DFT results

Crystal & Symmetry & experimental value & Method & Remark & Result \\
\hline
U2Mo3Ge4 & P21/c & - & r2SCAN meta-GGA & - & volume 18 Å³ per atom \\
TiCl$_{3}$ & R-3c, No. 167 & TiCl3 (R-3): volume = 24.04 Å³/atom (diffraction) & DFT (PBE) & - & volume 23 Å³ per atom \\
NiV3S6 & C2/m & - & r2SCAN meta-GGA & - & magnetic moment 0.3 μB per atom \\
NaVWO$_{6}$ & P312, No. 149 & - & r2SCAN meta-GGA & - & density 5.26 g/cm³; cohesive energy 5.73 eV/atom \\
CsInBr2 & Amm2 & - & r2SCAN meta-GGA & - & volume 38 Å³ per atom \\
ScPt$_{2}$In & I4/mmm, No. 139 & - & r2SCAN meta-GGA & - & magnetic moment 0.0 μB per atom \\
Ti$_{3}$AsTe$_{2}$ & R-3m, No. 166 & - & r²SCAN+rVV10 & - & magnetic moment 0.0 μB per atom \\
Ba$_{3}$Co$_{2}$FeO$_{8}$ & P2$_{1}$/m, No. 11 & - & r²SCAN+U & - & magnetic moment 0.0 μB per atom \\
BaTa2O6 & Cmcm & - & r2SCAN meta-GGA & - & formation energy -3.3 eV per atom \\
ScNpF$_{8}$ & P422, No. 89 & - & r2SCAN meta-GGA & the magnetic order is undecided & largest atomic moment 1.80 μB; magnetisation 0.20 T; lead of parallel spins over the best other order 0.0 meV per magnetic atom \\
Gd$_{3}$Tm$_{3}$AuBi$_{2}$ & P-62m, No. 189 & - & r2SCAN meta-GGA & - & volume 28 Å³ per atom \\
CsCaBi & P4/nmm, No. 129 & - & r²SCAN+rVV10 & - & formation energy -0.9 eV per atom \\
clinopyroxene NaTiSi$_{2}$O$_{6}$ & - & - & r²SCAN+U & - & largest atomic moment 0.71 μB; magnetisation 0.00 T; lead of parallel spins over the best other order -1 meV per magnetic atom \\
FeCrSe$_{2}$ & P-3m1, No. 164 & - & r2SCAN meta-GGA & - & formation energy -0.5 eV per atom \\
HgPd4Te3 & Imm2 & - & r2SCAN meta-GGA & - & magnetic moment 0.0 μB per atom \\
SCl3F & I-42m & - & r²SCAN+D4 & - & formation energy -0.7 eV per atom \\